Relaxed structures from a DFT study of interstitial Ni in LaAlO3 (R-3c)

They can include metastable forms and reference structures, such as a clean host or a free molecule. Learned potentials proposed many of the starting structures, and made any amorphous part.

A periodic cell (Al40La40NiO120, charge +1, atomic moments summing to 1 μB), relaxed in r2SCAN:
201
Lattice="-2.6844 -4.6495 13.1107 8.0532 7.7492 8.7405 -13.4219 1.5498 4.3702" pbc="T T T"
O 1.428 2.422 3.239
La -5.374 -0.001 3.289
O -2.801 -0.029 3.324
La 0.009 0.004 3.284
O -1.253 2.173 3.273
Al -8.051 1.549 4.375
Al -2.683 1.549 4.367
O -2.554 3.123 5.419
O 2.802 3.129 5.416
La -2.68 -1.54 5.467
O -6.799 0.662 5.49
O -1.427 0.678 5.5
O -9.479 0.923 5.468
O -4.116 0.923 5.457
O 1.254 0.928 5.467
La -5.367 3.1 5.46
La -0.008 3.097 5.456
Al 2.674 4.636 6.532
Al -10.738 0.004 6.564
Al -5.374 0.003 6.554
Al 0 0.002 6.556
O -6.631 -0.919 7.647
O -1.26 -0.927 7.64
O -9.315 -0.67 7.623
O -3.941 -0.662 7.614
La -8.054 1.549 7.649
La -2.695 1.544 7.638
O -3.942 3.727 7.641
O 4.109 3.886 7.559
O -6.622 3.988 7.62
O -1.268 3.965 7.607
O -10.867 1.527 7.691
O -5.508 1.531 7.673
O -0.136 1.514 7.689
O -9.306 3.727 7.653
O 1.407 3.731 7.669
O 2.547 6.188 7.666
Al -8.058 -1.546 8.743
Al -2.686 -1.536 8.735
Al -10.739 3.101 8.743
Al -5.37 3.101 8.735
Al -0.05 3.07 8.724
Ni 4.027 5.424 8.74
O -4.109 -2.153 9.829
O -13.29 0.026 9.797
La -10.735 0.009 9.836
O -7.924 0.029 9.8
La -5.378 0.018 9.827
O -2.546 0.018 9.803
La -0.009 -0.012 9.835
O -6.799 2.475 9.831
O -1.449 2.452 9.825
La -2.681 4.645 9.827
La -8.048 4.65 9.821
O -5.228 4.662 9.799
O 0.017 4.656 9.828
O 1.25 7.095 9.843
O 6.647 7.119 9.812
O -1.419 -2.423 9.855
O -9.484 2.236 9.88
O -4.122 2.214 9.861
O 1.23 2.224 9.896
O -1.433 6.883 9.869
O 3.945 6.963 9.921
La 2.359 4.439 10.107
Al -5.366 -3.043 10.904
Al -2.697 1.542 10.919
Al -8.053 1.551 10.927
Al -5.318 6.173 10.901
Al -0.05 6.226 10.949
Al 5.38 6.214 10.949
O -3.913 -3.774 11.954
O -0.138 -1.568 12.047
La -13.401 -1.539 12.002
La -8.055 -1.542 12.017
La -2.675 -1.538 12.016
O -9.311 0.628 12.021
O -3.943 0.631 12.015
O 1.426 0.603 12.022
O -11.997 0.87 11.986
O -6.623 0.874 11.981
O -1.264 0.874 11.995
La -10.737 3.097 12.02
La -5.366 3.093 12.015
O -2.807 3.075 12.048
O -6.619 5.304 12.008
O -1.281 5.294 12.041
O 4.085 5.272 12.022
O -3.936 5.516 11.981
O 1.373 5.517 12.04
O -5.385 7.743 12.023
La -2.687 7.755 12.023
O -10.869 -1.576 12.055
O -5.493 -1.567 12.05
O 2.514 3.047 12.098
O -8.168 3.064 12.062
La -0.099 3.062 12.096
O -0.14 7.737 12.052
Al -10.737 -0.001 13.113
Al -5.368 0.002 13.108
Al 0.002 -0.013 13.115
Al -8.042 4.62 13.107
Al -2.699 4.655 13.119
Al 2.68 4.65 13.169
La -10.739 -3.093 14.205
O -7.938 -3.063 14.159
La -5.37 -3.096 14.201
O -2.548 -3.063 14.161
O -9.483 -0.873 14.239
O -4.108 -0.869 14.235
O -12.162 -0.631 14.205
O -6.794 -0.627 14.2
O -1.424 -0.622 14.21
La -8.05 1.543 14.204
La -2.705 1.541 14.218
La 2.686 1.54 14.2
O -10.613 1.567 14.171
O -5.237 1.577 14.166
O 0.14 1.572 14.17
O -6.795 3.778 14.232
O -1.433 3.762 14.236
O 3.941 3.767 14.235
O -9.492 4.003 14.223
O -4.118 4.026 14.202
O 1.252 4.029 14.235
O -7.915 6.211 14.185
La -5.362 6.208 14.201
O -2.567 6.222 14.184
La -0.016 6.204 14.219
O 2.822 6.221 14.184
O -4.1 8.433 14.243
Al -8.053 -1.55 15.293
Al -2.683 -1.551 15.294
Al -13.408 -1.541 15.302
Al -10.739 3.044 15.316
Al -5.371 3.102 15.295
Al -0.002 3.099 15.313
O -6.621 -2.234 16.341
O -14.656 -2.451 16.396
O -9.307 -2.475 16.39
O -11.984 -2.214 16.359
La -10.727 -0.018 16.394
O -8.182 -0.028 16.421
La -5.37 -0.008 16.386
O -2.816 -0.025 16.424
La -0.004 -0.009 16.384
O -6.628 2.172 16.377
O -1.254 2.168 16.39
O -9.313 2.419 16.367
O -3.94 2.431 16.358
O 1.428 2.433 16.356
La -8.054 4.648 16.388
O -5.509 4.628 16.418
O -0.15 4.625 16.432
O 5.23 4.628 16.421
La -2.689 4.65 16.397
La 2.684 4.661 16.39
O -3.949 6.829 16.388
O -6.629 7.075 16.351
Al 2.69 1.55 17.422
Al -16.055 -3.069 17.496
Al -8.047 1.546 17.478
Al -2.681 1.55 17.483
Al -5.371 6.2 17.479
O -10.597 -1.531 18.547
O -7.902 3.124 18.53
O -2.543 3.121 18.544
O 2.855 3.153 18.493
La -13.411 -1.544 18.581
O -12.164 0.662 18.607
O -6.79 0.67 18.598
O -1.424 0.675 18.61
O -9.474 0.92 18.574
O -4.103 0.92 18.573
O 1.285 0.928 18.57
La -5.364 3.099 18.564
La 0.004 3.101 18.575
O -4.112 5.319 18.604
O 1.26 5.33 18.594
O -6.799 5.582 18.572
O -1.425 5.577 18.584
Al -8.05 4.65 19.648
Al -10.732 -0.003 19.666
Al -5.368 -0.003 19.657
Al -2.681 4.648 19.667
La 3.01 1.761 20.484
La -8.037 1.545 20.743
O -9.304 3.72 20.727
O 1.44 3.746 20.738
O -6.62 3.988 20.726
O -1.257 3.972 20.729
O -10.874 1.528 20.777
O -5.486 1.528 20.777
La -2.691 1.541 20.762
O -3.935 3.724 20.759
Al -5.354 3.095 21.843
Al -0.01 3.13 21.854
O -9.426 2.232 22.921
O -6.772 2.455 22.92
La -7.953 4.688 22.866
O -5.245 4.676 22.912

A periodic cell (Al40La40NiO120, charge +3, atomic moments summing to 0.9 μB), relaxed in r2SCAN:
201
Lattice="-2.6844 -4.6495 13.1107 8.0532 7.7492 8.7405 -13.4219 1.5498 4.3702" pbc="T T T"
La -5.396 -0.003 3.308
O -2.822 -0.017 3.285
La 0.017 0.006 3.283
O -1.257 2.183 3.273
O 1.43 2.425 3.259
Al -8.052 1.549 4.378
Al -2.688 1.551 4.361
O -4.114 0.91 5.448
O -2.558 3.117 5.43
La -2.686 -1.543 5.475
O -6.791 0.659 5.478
O -1.43 0.674 5.481
O -9.472 0.906 5.467
O 1.257 0.917 5.468
La -5.367 3.104 5.462
La -0.017 3.094 5.458
O 2.822 3.117 5.455
Al -0.008 -0.003 6.548
Al 2.669 4.625 6.522
Al -10.738 0.004 6.564
Al -5.376 0.004 6.555
O -6.64 -0.906 7.647
O -1.268 -0.914 7.636
O -9.324 -0.675 7.631
O -3.946 -0.664 7.614
La -8.054 1.547 7.65
La -2.701 1.544 7.638
O -3.949 3.744 7.645
O -6.631 3.991 7.634
O -1.273 3.962 7.613
O 4.1 3.969 7.625
O -10.864 1.533 7.682
O -5.5 1.538 7.664
O -0.129 1.516 7.677
O -9.308 3.74 7.663
O 1.405 3.742 7.679
O 2.655 6.135 7.737
Al -8.057 -1.545 8.744
Al -2.686 -1.533 8.735
Al -10.733 3.098 8.75
Al -5.37 3.1 8.733
Al -0.058 3.064 8.724
Ni 4.027 5.424 8.74
O 5.398 4.714 9.743
O -1.409 -2.415 9.85
O -4.101 -2.158 9.825
O -13.313 0.025 9.783
La -10.735 -0.001 9.831
O -7.93 0.018 9.814
La -5.378 0.023 9.825
O -2.555 0.015 9.809
La -0.012 -0.019 9.836
O -1.447 2.436 9.823
O -6.797 2.464 9.828
La -2.682 4.641 9.832
O 0.002 4.647 9.838
La -8.026 4.65 9.803
O -5.243 4.657 9.81
O 1.262 7.072 9.836
O 6.648 7.107 9.802
O -9.485 2.222 9.871
O -4.12 2.22 9.859
O 1.227 2.216 9.895
O -1.424 6.885 9.865
O 3.953 6.88 9.856
La 2.321 4.406 10.139
Al -5.363 -3.033 10.902
Al -2.7 1.541 10.918
Al -8.06 1.555 10.924
Al -5.314 6.175 10.901
Al -0.054 6.224 10.952
Al 5.384 6.224 10.959
O -3.91 -3.765 11.956
O -5.484 -1.555 12.044
O -0.128 -1.564 12.042
La -13.395 -1.538 11.995
La -8.051 -1.537 12.012
La -2.67 -1.53 12.014
O -9.317 0.643 12.027
O -3.954 0.65 12.019
O 1.418 0.608 12.025
O -12.003 0.855 11.982
O -6.639 0.885 11.991
O -1.274 0.866 12.002
La -10.758 3.071 12.022
O -8.187 3.097 12.036
La -5.36 3.094 12.01
O -2.799 3.079 12.045
O -6.631 5.326 12.015
O -1.288 5.309 12.049
O 4.077 5.276 12.016
O -3.944 5.513 11.987
O 1.365 5.51 12.046
O -0.125 7.742 12.042
O -5.37 7.752 12.013
La -2.685 7.757 12.021
O -10.843 -1.587 12.056
O 2.516 3.042 12.101
La -0.115 3.05 12.11
Al -10.733 -0.011 13.114
Al -5.372 0.012 13.107
Al 0.002 -0.016 13.117
Al -8.044 4.605 13.105
Al -2.7 4.656 13.12
Al 2.676 4.646 13.176
La -10.745 -3.094 14.212
O -7.919 -3.098 14.186
La -5.349 -3.071 14.199
O -2.555 -3.065 14.174
O -9.467 -0.885 14.231
O -4.102 -0.855 14.239
O -12.151 -0.649 14.203
O -6.788 -0.644 14.194
O -1.416 -0.635 14.215
La -8.053 1.534 14.21
La -2.711 1.538 14.227
La 2.683 1.535 14.203
O -10.622 1.555 14.177
O -5.263 1.587 14.166
O 0.128 1.566 14.179
O -6.805 3.827 14.245
O -1.433 3.763 14.238
O 3.946 3.77 14.231
O -9.495 3.996 14.222
O -4.119 4.017 14.199
O 1.252 4.021 14.237
La -5.338 6.213 14.193
O -2.587 6.218 14.192
La -0.02 6.202 14.224
O 2.814 6.217 14.187
O -4.095 8.437 14.238
Al -8.046 -1.555 15.297
Al -13.406 -1.54 15.304
Al -2.676 -1.546 15.303
Al -10.742 3.033 15.32
Al -5.375 3.108 15.296
Al -0.001 3.1 15.314
O -6.645 7.041 16.314
O -9.308 -2.464 16.395
O -14.658 -2.435 16.4
O -11.986 -2.22 16.363
O -6.622 -2.222 16.351
La -10.726 -0.022 16.396
O -8.175 -0.019 16.408
La -5.372 0.002 16.391
O -2.794 -0.025 16.438
La 0.002 -0.007 16.376
O -6.639 2.19 16.373
O -1.255 2.177 16.399
O -9.322 2.414 16.373
O -3.946 2.418 16.355
O 1.424 2.43 16.362
La -8.063 4.632 16.412
O -5.492 4.625 16.423
La -2.693 4.648 16.399
O -0.144 4.626 16.433
O 5.242 4.633 16.413
La 2.689 4.663 16.388
O -3.96 6.841 16.386
Al 2.693 1.553 17.416
Al -16.048 -3.063 17.498
Al -8.048 1.545 17.478
Al -2.679 1.553 17.489
Al -5.374 6.197 17.473
O -7.91 3.123 18.529
O -2.561 3.125 18.539
La 0.01 3.118 18.55
O 2.854 3.158 18.491
La -13.405 -1.544 18.584
O -10.606 -1.538 18.558
O -12.159 0.665 18.608
O -6.781 0.675 18.59
O -1.408 0.709 18.648
O -9.466 0.906 18.574
O -4.092 0.908 18.576
O 1.292 0.923 18.576
La -5.361 3.1 18.563
O -4.107 5.332 18.607
O 1.27 5.335 18.589
O -6.798 5.573 18.563
O -1.414 5.559 18.59
Al -8.05 4.65 19.648
Al -10.729 -0.005 19.667
Al -5.368 -0.003 19.657
Al -2.678 4.642 19.666
La 3.048 1.794 20.454
La -8.031 1.547 20.741
O -9.305 3.729 20.726
O 1.442 3.753 20.74
O -1.248 3.922 20.717
O -6.62 3.986 20.725
O -10.866 1.533 20.774
O -5.466 1.531 20.772
La -2.715 1.538 20.77
O -3.934 3.733 20.763
Al -5.353 3.094 21.843
Al -0.009 3.145 21.857
O -9.418 2.239 22.915
O -6.764 2.44 22.914
La -7.936 4.7 22.854
O -5.254 4.67 22.918

A periodic cell (Al16La16NiO48, charge +4, net moment 2 μB), relaxed in HSE06 with forces of up to 0.18 eV/Å left:
81
Lattice="-5.3688 3.0997 8.7405 -5.3688 -3.0997 -8.7405 0 -6.1993 8.7405" pbc="T T T"
La -5.378 -3.11 -5.483
Al -8.037 -1.569 -4.371
O -5.292 -4.601 -3.332
O -4.082 -2.188 -3.278
O -6.783 -2.347 -3.155
Al -5.405 -3.154 -2.224
La -2.282 -1.283 -1.418
La -5.383 -6.218 -1.093
O -3.947 -3.773 -1.122
La -8.101 -1.549 -1.108
O -6.628 -4.003 -1.039
O -5.321 -1.634 -0.978
Ni -4.028 -2.326 -0.004
O -5.309 -7.7 1.025
O -2.739 -3.015 0.969
O -1.43 -0.65 1.034
O -4.138 -5.294 1.098
O -8.099 -3.077 1.061
O -4.11 -0.879 1.117
O -6.789 -0.7 1.08
O -6.858 -5.493 1.218
O -9.486 -0.802 1.186
La -5.766 -3.376 1.418
Al -5.371 -6.261 2.209
Al -8.119 -1.549 2.207
Al -2.653 -1.501 2.222
O -1.27 -2.306 3.148
O -3.94 -6.927 3.209
O -6.614 -7.155 3.301
La -2.664 -4.669 3.304
O -3.97 -2.473 3.264
O -9.345 -2.441 3.306
O -6.699 -2.273 3.292
O -2.76 -0.051 3.328
O -8.134 -0.03 3.328
La -5.37 0.017 3.306
La -8.164 -4.696 3.351
O -5.497 -4.722 3.382
Al -5.386 -3.121 4.435
Al -0.018 -3.083 4.368
La -5.394 -6.174 5.436
O -7.999 -6.15 5.393
O -2.559 -6.131 5.357
O -1.438 -3.699 5.437
La -8.04 -1.573 5.444
O -5.29 -1.522 5.411
O -6.725 0.721 5.445
O -4.075 0.887 5.434
O -9.481 -3.922 5.535
O -4.114 -3.926 5.53
O -6.791 -3.743 5.498
La -2.687 -1.548 5.476
Al -2.684 -4.589 6.529
Al -5.308 -0.009 6.532
Al -8.038 -4.646 6.576
O -1.195 -5.359 7.52
O -3.913 -5.558 7.64
O -6.604 -5.426 7.566
La -5.353 -3.104 7.647
O -3.938 -0.75 7.555
O -9.271 -5.539 7.684
O -2.746 -3.152 7.714
O -8.132 -3.131 7.705
O -6.637 -0.848 7.667
O -5.322 1.525 7.676
Al -5.363 -6.124 8.74
Al -8.059 -1.625 8.736
Al -2.739 -1.583 8.719
Al -10.684 -6.171 8.759
La -8.069 -4.64 9.827
O -5.292 -4.621 9.772
La -2.677 -4.628 9.831
O -4.152 -2.21 9.795
La -5.323 -0.007 9.841
O -6.821 -2.325 9.914
Al -5.384 -3.106 10.902
O -3.942 -3.83 11.944
O -6.632 -4.01 11.978
O -5.424 -1.603 12.086
Al -8.031 -4.625 13.042
La -5.256 -3.063 14.125

A periodic cell (Al16La16NiO48, charge +3, net moment 1 μB), relaxed in HSE06:
81
Lattice="-5.3688 3.0997 8.7405 -5.3688 -3.0997 -8.7405 0 -6.1993 8.7405" pbc="T T T"
La -5.365 -3.109 -5.481
O -5.281 -4.588 -3.353
O -4.098 -2.147 -3.274
O -6.793 -2.34 -3.163
Al -5.397 -3.131 -2.246
La -2.291 -1.275 -1.445
La -5.383 -6.211 -1.107
O -6.627 -4.015 -1.057
O -3.945 -3.763 -1.134
La -8.104 -1.548 -1.105
O -5.34 -1.658 -0.954
Ni -4.035 -2.324 -0.011
O -2.729 -2.989 0.931
O -5.303 -7.685 0.997
O -8.094 -3.064 1.041
O -1.442 -0.632 1.034
O -4.149 -5.261 1.096
O -4.124 -0.885 1.111
O -6.805 -0.664 1.073
O -6.868 -5.494 1.209
O -9.499 -0.799 1.171
La -5.779 -3.373 1.423
Al -5.379 -6.262 2.196
Al -8.115 -1.518 2.193
Al -2.672 -1.516 2.224
O -1.276 -2.307 3.14
O -3.949 -6.921 3.19
O -6.622 -7.174 3.277
La -8.176 -4.686 3.345
La -2.685 -4.664 3.291
O -9.353 -2.453 3.28
O -3.97 -2.501 3.252
O -6.706 -2.268 3.283
O -2.788 -0.06 3.33
O -8.164 -0.041 3.33
La -5.396 0.007 3.293
O -5.522 -4.728 3.383
Al -5.375 -3.101 4.426
Al -0.024 -3.082 4.358
Al -2.676 1.534 4.36
O -2.547 -6.119 5.334
La -5.384 -6.182 5.426
O -7.992 -6.137 5.367
O -1.448 -3.673 5.441
La -8.042 -1.555 5.425
O -5.274 -1.507 5.388
O -6.732 0.72 5.435
O -4.084 0.906 5.438
O -9.488 -3.919 5.524
O -4.12 -3.926 5.528
O -6.796 -3.716 5.5
La -2.705 -1.538 5.458
Al -2.69 -4.585 6.522
Al -5.323 -0.03 6.525
Al -8.045 -4.644 6.563
O -6.61 -5.428 7.546
O -1.201 -5.354 7.508
O -3.939 -0.749 7.547
O -3.92 -5.586 7.622
La -5.368 -3.095 7.631
O -6.633 -0.884 7.644
O -9.278 -5.557 7.659
O -2.766 -3.162 7.721
O -8.152 -3.14 7.712
O -5.344 1.517 7.677
Al -10.693 -6.165 8.749
Al -5.393 -6.134 8.738
Al -8.045 -1.613 8.72
Al -2.745 -1.582 8.71
O -5.286 -4.607 9.747
La -8.069 -4.652 9.828
La -2.686 -4.636 9.825
O -4.16 -2.191 9.799
La -5.334 0 9.823
O -6.828 -2.319 9.912
Al -5.393 -3.103 10.896
O -3.95 -3.828 11.934
O -6.642 -4.031 11.958
O -5.446 -1.61 12.091
Al -8.063 -4.646 13.033
La -5.262 -3.061 14.114

A periodic cell (Al16La16NiO48, charge +2), relaxed in HSE06:
81
Lattice="-5.3688 3.0997 8.7405 -5.3688 -3.0997 -8.7405 0 -6.1993 8.7405" pbc="T T T"
La -5.371 -3.113 -5.472
O -5.261 -4.582 -3.349
O -4.095 -2.137 -3.276
O -6.798 -2.362 -3.187
Al -5.393 -3.107 -2.222
La -2.319 -1.302 -1.413
La -5.378 -6.2 -1.107
O -6.633 -4.047 -1.073
O -3.942 -3.769 -1.143
La -8.076 -1.557 -1.098
O -5.432 -1.637 -0.982
Ni -4.035 -2.324 -0.012
O -5.286 -7.673 0.986
O -8.077 -3.052 1.026
O -2.636 -3.01 0.958
O -1.437 -0.6 1.049
O -4.155 -5.253 1.104
O -4.128 -0.88 1.12
O -6.816 -0.63 1.101
O -6.869 -5.491 1.207
O -9.505 -0.801 1.175
La -5.75 -3.345 1.39
Al -5.382 -6.254 2.197
Al -8.116 -1.516 2.196
Al -2.676 -1.54 2.199
O -3.946 -6.912 3.191
O -1.27 -2.286 3.164
O -6.622 -7.183 3.267
La -8.166 -4.682 3.337
La -2.695 -4.65 3.265
O -9.351 -2.471 3.273
O -3.974 -2.512 3.253
O -6.704 -2.268 3.276
O -8.181 -0.05 3.348
O -2.808 -0.067 3.328
La -5.391 -0.006 3.276
O -5.532 -4.729 3.387
Al -5.376 -3.102 4.421
Al -0.022 -3.082 4.362
Al -2.678 1.534 4.356
O -2.539 -6.118 5.331
O -7.969 -6.134 5.364
O -1.449 -3.663 5.449
La -8.046 -1.54 5.442
O -5.256 -1.497 5.37
La -2.7 -1.535 5.449
O -6.733 0.721 5.442
O -4.086 0.924 5.447
La -5.374 -6.198 5.453
O -9.491 -3.927 5.523
O -4.125 -3.935 5.528
O -6.801 -3.697 5.505
Al -2.687 -4.593 6.521
Al -5.321 -0.031 6.522
Al -8.047 -4.641 6.563
O -1.199 -5.356 7.51
O -3.934 -0.747 7.544
O -3.913 -5.595 7.615
O -6.612 -5.398 7.556
La -5.373 -3.102 7.635
O -6.623 -0.918 7.616
O -9.274 -5.576 7.652
O -2.781 -3.173 7.731
O -8.175 -3.138 7.72
O -5.362 1.503 7.692
Al -10.693 -6.164 8.747
Al -5.391 -6.166 8.727
Al -8.046 -1.581 8.732
Al -2.744 -1.583 8.711
O -5.263 -4.61 9.739
La -8.064 -4.645 9.824
La -2.691 -4.648 9.824
O -4.162 -2.173 9.808
La -5.361 0.009 9.816
O -6.824 -2.348 9.901
Al -5.391 -3.106 10.895
O -3.947 -3.82 11.936
O -6.638 -4.048 11.954
O -5.469 -1.613 12.094
Al -8.062 -4.645 13.038
La -5.272 -3.065 14.122

A periodic cell (Al16La16NiO48, charge +1, net moment 1 μB), relaxed in HSE06:
81
Lattice="-5.3688 3.0997 8.7405 -5.3688 -3.0997 -8.7405 0 -6.1993 8.7405" pbc="T T T"
La -5.382 -3.114 -5.466
O -5.285 -4.575 -3.374
O -4.101 -2.138 -3.28
O -6.808 -2.379 -3.205
Al -5.387 -3.103 -2.21
La -2.355 -1.33 -1.38
O -3.94 -3.874 -1.215
La -5.364 -6.184 -1.104
O -6.632 -4.05 -1.075
La -8.057 -1.56 -1.102
O -5.521 -1.585 -1.051
Ni -4.035 -2.324 -0.012
O -5.288 -7.669 0.981
O -2.548 -3.062 1.028
O -8.06 -3.045 1.019
O -4.156 -5.252 1.1
O -6.825 -0.62 1.099
O -1.438 -0.597 1.052
O -6.867 -5.483 1.208
O -9.512 -0.803 1.181
O -4.13 -0.774 1.193
La -5.714 -3.317 1.358
Al -5.383 -6.247 2.195
Al -8.113 -1.519 2.195
Al -2.683 -1.544 2.187
O -3.939 -6.912 3.184
La -2.696 -4.641 3.246
O -1.26 -2.268 3.182
O -6.619 -7.177 3.268
La -8.145 -4.679 3.326
O -9.34 -2.484 3.274
O -3.967 -2.511 3.258
O -6.691 -2.268 3.258
La -5.379 -0.013 3.265
O -5.523 -4.725 3.382
O -8.182 -0.054 3.354
O -2.785 -0.072 3.351
Al -5.378 -3.102 4.414
Al -0.023 -3.08 4.362
Al -2.678 1.532 4.356
O -2.546 -6.123 5.336
O -7.967 -6.133 5.363
O -1.451 -3.67 5.449
O -5.256 -1.493 5.364
La -2.687 -1.533 5.443
O -4.097 0.936 5.445
La -5.373 -6.207 5.472
O -9.497 -3.924 5.533
O -4.131 -3.935 5.535
O -6.81 -3.692 5.492
La -8.059 -1.535 5.452
O -6.746 0.721 5.459
Al -2.686 -4.6 6.523
Al -5.324 -0.029 6.523
Al -8.046 -4.64 6.565
O -1.201 -5.364 7.509
O -3.927 -0.746 7.537
O -9.276 -5.587 7.647
O -3.913 -5.595 7.618
O -6.612 -5.369 7.556
La -5.38 -3.107 7.64
O -6.614 -0.928 7.619
O -8.157 -3.162 7.738
O -2.78 -3.178 7.737
O -5.378 1.497 7.699
Al -10.697 -6.167 8.744
Al -5.388 -6.179 8.728
Al -8.05 -1.568 8.73
Al -2.74 -1.58 8.714
O -5.281 -4.585 9.72
La -2.705 -4.662 9.821
La -8.058 -4.641 9.819
O -4.161 -2.161 9.812
La -5.381 0.012 9.82
O -6.825 -2.377 9.902
Al -5.391 -3.107 10.894
O -3.941 -3.824 11.926
O -6.628 -4.054 11.966
O -5.47 -1.614 12.096
Al -8.06 -4.645 13.044
La -5.293 -3.068 14.132

A periodic cell (Al16La16NiO48), relaxed in HSE06:
81
Lattice="-5.3688 3.0997 8.7405 -5.3688 -3.0997 -8.7405 0 -6.1993 8.7405" pbc="T T T"
La -5.372 -3.093 -5.44
Al -5.382 -6.175 -4.363
O -5.191 -4.641 -3.259
O -6.794 -2.504 -3.314
O -4.094 -2.156 -3.291
Al -5.369 -3.072 -2.172
La -2.455 -1.359 -1.361
O -3.929 -3.828 -1.171
O -5.683 -1.449 -1.235
La -5.363 -6.17 -1.092
O -6.637 -4.003 -1.061
La -8.077 -1.549 -1.109
Al -5.377 -0.021 -0.021
Ni -3.801 -2.422 0.161
O -5.245 -7.721 1.051
O -6.823 -5.52 1.138
O -4.121 -5.29 1.095
O -8.037 -3.094 1.089
O -9.489 -0.861 1.127
O -6.808 -0.665 1.09
O -1.42 -0.64 1.085
O -4.121 -0.809 1.175
La -5.663 -3.246 1.277
O -2.328 -3.248 1.288
Al -5.374 -6.228 2.188
Al -8.101 -1.526 2.201
Al -2.658 -1.548 2.224
O -3.948 -6.86 3.242
O -6.634 -7.133 3.27
La -8.106 -4.664 3.315
O -5.544 -4.679 3.323
La -2.699 -4.648 3.264
O -9.334 -2.459 3.292
O -3.953 -2.467 3.291
O -6.669 -2.217 3.282
O -1.256 -2.119 3.339
O -8.207 -0.012 3.294
La -5.368 -0.018 3.256
O -2.854 0.004 3.279
Al -5.371 -3.098 4.403
Al -2.677 1.534 4.362
O -2.508 -6.149 5.382
O -9.478 -4.024 5.449
O -5.226 -1.533 5.434
O -6.766 0.663 5.444
O -4.098 0.92 5.449
O -7.892 -6.196 5.456
La -5.382 -6.2 5.471
O -4.112 -3.988 5.48
O -6.798 -3.725 5.477
O -1.42 -3.702 5.471
La -8.057 -1.538 5.48
La -2.681 -1.54 5.455
Al -2.684 -4.603 6.533
Al -5.342 -0.022 6.54
Al -8.049 -4.641 6.567
O -9.31 -5.56 7.643
O -3.944 -5.558 7.616
O -1.252 -5.326 7.594
O -8.235 -3.107 7.641
O -6.616 -0.921 7.648
O -3.938 -0.681 7.602
O -6.641 -5.238 7.674
La -5.37 -3.113 7.659
O -2.821 -3.124 7.674
O -5.429 1.537 7.651
Al -10.719 -6.184 8.748
Al -8.027 -1.591 8.749
Al -2.729 -1.575 8.725
La -8.056 -4.669 9.811
O -5.191 -4.665 9.825
La -2.7 -4.681 9.828
O -6.795 -2.557 9.79
O -4.133 -2.2 9.817
La -5.339 0.009 9.827
Al -5.384 -3.119 10.899
O -6.623 -4.036 11.992
O -3.948 -3.724 12.018
O -5.544 -1.551 12.011
Al -8.053 -4.647 13.05
La -5.32 -3.081 14.149

A periodic cell (Al16La16NiO48, charge +4, net moment 2 μB), relaxed in DD-RSH-CAM with forces of up to 0.17 eV/Å left:
81
Lattice="-5.3688 3.0997 8.7405 -5.3688 -3.0997 -8.7405 0 -6.1993 8.7405" pbc="T T T"
La -5.404 -3.116 -5.522
O -5.285 -4.587 -3.307
O -4.043 -2.241 -3.27
O -6.771 -2.374 -3.182
Al -5.449 -3.169 -2.158
La -2.25 -1.277 -1.376
La -5.368 -6.239 -1.07
O -3.96 -3.789 -1.104
O -5.305 -1.605 -1.095
La -8.074 -1.538 -1.088
O -6.656 -3.995 -1.023
Ni -4.027 -2.326 -0.001
O -5.318 -7.714 1.049
O -1.398 -0.658 1.02
O -4.148 -5.333 1.092
O -8.118 -3.086 1.062
O -2.75 -3.047 1.092
O -4.094 -0.863 1.102
O -6.792 -0.695 1.107
O -6.868 -5.491 1.213
O -9.472 -0.787 1.188
La -5.803 -3.376 1.373
Al -5.365 -6.264 2.215
Al -8.126 -1.533 2.225
Al -2.605 -1.484 2.155
O -3.944 -6.92 3.243
O -1.283 -2.279 3.179
O -6.617 -7.136 3.315
La -8.192 -4.695 3.345
La -2.631 -4.699 3.283
O -9.366 -2.431 3.302
O -4.01 -2.411 3.267
O -6.722 -2.296 3.292
O -2.769 -0.065 3.304
La -5.376 0.038 3.26
O -5.479 -4.685 3.359
O -8.2 -0.026 3.42
Al -0.017 -3.077 4.369
Al -2.668 1.524 4.369
Al -5.443 -3.151 4.454
O -5.223 -1.527 5.318
O -8.001 -6.152 5.404
O -2.576 -6.166 5.379
O -1.438 -3.716 5.422
O -6.7 0.743 5.446
O -4.057 0.878 5.436
La -5.424 -6.153 5.453
O -9.473 -3.912 5.537
O -4.11 -3.932 5.494
O -6.785 -3.764 5.517
La -8.047 -1.589 5.478
La -2.65 -1.536 5.52
Al -2.689 -4.588 6.522
Al -5.297 -0.02 6.513
Al -8.045 -4.645 6.586
O -1.187 -5.36 7.524
O -3.906 -5.519 7.645
O -6.618 -5.42 7.58
O -6.631 -0.858 7.631
O -3.951 -0.766 7.55
O -9.273 -5.519 7.691
O -8.119 -3.125 7.71
La -5.363 -3.106 7.663
O -2.737 -3.138 7.689
O -5.305 1.533 7.675
Al -5.362 -6.155 8.724
Al -2.762 -1.593 8.717
Al -10.661 -6.16 8.761
Al -8.061 -1.597 8.754
La -8.06 -4.645 9.816
O -5.304 -4.626 9.767
La -2.687 -4.612 9.808
O -4.15 -2.233 9.787
La -5.35 -0.015 9.825
O -6.805 -2.332 9.898
Al -5.378 -3.107 10.892
O -3.95 -3.84 11.941
O -6.638 -3.988 11.961
O -5.422 -1.6 12.074
Al -7.98 -4.601 13.024
La -5.23 -3.059 14.133
